DFT results

Q: What does PBEsol give for sodium hydride (Fm-3m)?
A: The bulk modulus is 24 GPa.
Experimentally, it has a bulk modulus of 19.4 GPa (powder, high-pressure X-ray diffraction).